hexagonal radium oxide (P63mc) by PBEsol -> bulk modulus 38 GPa
InTaO4 (Cmcm), -0.8% biaxial strain in the (001) plane by PBEsol -> volume 14.6 Å³/atom [lab value: unstrained InTaO4 (P2/c): volume = 11.98 Å³/atom (diffraction)]
HfGa2-type TiAl2 by r2SCAN -> lattice constant a 3.948 Å, lattice constant c 24.16 Å, density 3.592 g/cm³, mean distance to the nearest neighbour 2.726 Å, shortest distance from Ti to its first shell of neighbours 2.728 Å, longest distance from Ti to its first shell of neighbours 3.011 Å [lab value: a = 3.976, c = 24.36 Å (HfGa2 type), density = 3.512 g/cm³ (X-ray density)]
orthorhombic TiO3 (Cmcm) by B1WC -> calculated band gap 3.80 eV
α-rhombohedral elemental boron by HSE06 -> calculated band gap 2.11 eV [lab value: B (phase not stated): band gap = 1.55 eV (298 K)]
SiGe4C3 (I-42m) by SCAN+rVV10 -> calculated smallest direct gap 0.535 eV
orthorhombic Cu2GeSSe2 (Cmc21), [100], [010] shear strain component = +2.25% by HSE06 -> calculated band gap 1.14 eV
BaPdPb3 (I4mm) by PBEsol (remark: doubtful) -> density of states within about 0.2 eV of the Fermi level 0.365 states/eV per atom